| crystal | symmetry | system | observed | functional | remark | result |
|---|---|---|---|---|---|---|
| Ca2MgIn3Zn6 | #107 | - | - | PET-OMAD-S (machine-learned potential) | - | energy of formation -0.09 eV per atom |
| K2SrPb2Se4 | #12 | - | - | r2SCAN0 | - | calculated band gap 2.41 eV |
| Cd3HgSTe3 | #156 | - | - | PET-MAD-S 1.6 (machine-learned potential) | - | elastic constant C44 6.92 GPa; Poisson's ratio (Hill average) 0.396; longitudinal speed of sound in a polycrystal 2.980 km/s; transverse speed of sound in a polycrystal 1.238 km/s; elastic Debye temperature 130.4 K |
| PtCl3I | C2/m | -1.2% biaxial strain in the (001) plane | - | rVV10 | - | longest distance from Cl to its first shell of neighbours 2.465 Å; strain normal to the (001) plane 1.421 % |
| Al5P4As | #82 | - | - | PBEsol | doubtful | mean electron mass 0.31 electron masses |
| BaCuO2 | #63 | - | - | LDA | - | calculated band gap 0.00 eV |
| Ba2SeTe | R-3m | - | - | PBEsol | - | calculated band gap 1.51 eV |
| In2SSe2 | #109 | - | - | N12 | - | mean electronic relative permittivity 5.083; long-wavelength refractive index (mean over directions) 2.255 |
| Pt2P3N | P21 | -3% uniaxial strain along [010] | - | MACE-MPA-0 (machine-learned potential) | - | energy relative to the unstrained cell 8.178 meV/atom; uniaxial stress, positive in tension -6.140 GPa |
| HfZrRuZn | #139 | - | - | PBEsol+DMFT | - | largest lasting moment of a d shell in the paramagnet 0.088 μB; largest instantaneous moment of a d shell 1.475 μB; mass enhancement of the quasiparticles 1.050 |
| Hf2RuN3 | #71 | using the Hf2NbN3 cell parameters | - | PET-MAD-S 1.6 (machine-learned potential) | without LO-TO splitting | top optical phonon 498 cm⁻¹ |
| SrAl2Se4 | #125 | - | - | MACE-MPA-0+D3(BJ) (machine-learned potential) | - | bulk modulus 39 GPa |
| Sc2Rh3In2 | #166 | - | - | MACE-MPA-0 (machine-learned potential) | - | bulk modulus 111 GPa |
| HfZnNi | #107 | - | - | optPBE-vdW | - | density of states within about 0.2 eV of the Fermi level 0.629 states/eV per atom; mean Fermi velocity 2.439 10⁵ m/s |
| Sr2AsBr | #166 | ε_biax = +1.2% in the (0001) plane | - | HSE06 | - | calculated band gap 2.07 eV |
| AgAlTe2 | #156 | - | - | AM05 | - | elastic constant C44 12.28 GPa; Poisson's ratio (Hill average) 0.357; longitudinal speed of sound in a polycrystal 3.571 km/s; transverse speed of sound in a polycrystal 1.682 km/s; elastic Debye temperature 189.6 K |
| VSe2 | R3m | - | - | LDA | doubtful | volume 18.2 Å³ per atom |
| Ga3Al2BAs6 | #156 | +1.6% biaxial strain in (0001), no Poisson relaxation | - | GFN1-xTB (tight binding) | - | energy relative to the unstrained cell 5.419 meV/atom; mean in-plane stress, positive in tension 2.428 GPa |
| Be3HgTe4 | #215 | - | - | r²SCAN | doubtful | static permittivity 10.9 |
| Ba3Lu2O6 | I4/mmm | - | - | r²SCAN | - | lowest optical phonon at the zone centre (negative if imaginary) 53.71 cm⁻¹; mean electronic relative permittivity 3.924; long-wavelength refractive index (mean over directions) 1.981; birefringence (extraordinary less ordinary index) 0.059 |
| CaGa3 | #221 | - | - | LDA | - | volume 18.6 Å³ per atom |
| Na4Ni5Pd | Cm | - | - | SOGGA | - | density of states within about 0.4 eV of the Fermi level 1.112 states/eV per atom; spin polarisation near the Fermi level -42.98 %; largest spin moment on one atom 0.480 μB; energy of mixing from Na2Pd3 and Na2Ni3 in the Immm structure -1.861 meV/atom |
| MgCN2 | #166 | +2% biaxial strain in (0001), no Poisson relaxation | - | WC | - | energy relative to the unstrained cell 4.527 meV/atom; mean in-plane stress, positive in tension 3.510 GPa |
| MgZn4O5 | #139 | - | Zn0.8Mg0.2O (alloy, Fm-3m): smallest direct gap 4.73 eV (film, abstract says band gap) | DD-RSH-CAM | - | calculated smallest direct gap 5.388 eV |
| RhGaBr6 | C2 | - | - | r2SCAN+D3(BJ) | without LO-TO splitting | top optical phonon 264 cm⁻¹ |
| Ag3CuIn2 | #6 | - | - | PET-OMat-S (machine-learned potential) | - | volume 18.5 Å³ per atom |
| In2ZrTi | #99 | - | - | rev-vdW-DF2 | - | density of states within about 0.2 eV of the Fermi level 0.876 states/eV per atom; mean Fermi velocity 3.093 10⁵ m/s |
| Pt2AuCu5 | #139 | - | - | HSE12 | - | volume 13.6 Å³ per atom |
| CdZn2SSe2 | #8 | - | - | PET-MAD-S 1.6 (machine-learned potential) | - | shear modulus (Hill average) 24.81 GPa; Young's modulus (Hill average) 65.41 GPa; Poisson's ratio (Hill average) 0.318; longitudinal speed of sound in a polycrystal 4.265 km/s; transverse speed of sound in a polycrystal 2.202 km/s; elastic Debye temperature 256.5 K |
| MgAg2SiS4 | #111 | - | - | PBEsol | - | hole mass (harmonic mean over directions) 1.143 m_e; shear modulus (Hill average) 18.36 GPa; Young's modulus (Hill average) 50.56 GPa; elastic constant C11 84.82 GPa; elastic constant C12 61.48 GPa |
| MoSiGe | #153 | - | - | PBEsol | - | volume 14.0 Å³ per atom |
| GeSi7 | #35 | - | - | PBEsol | without LO-TO splitting | top optical phonon 522 cm⁻¹ |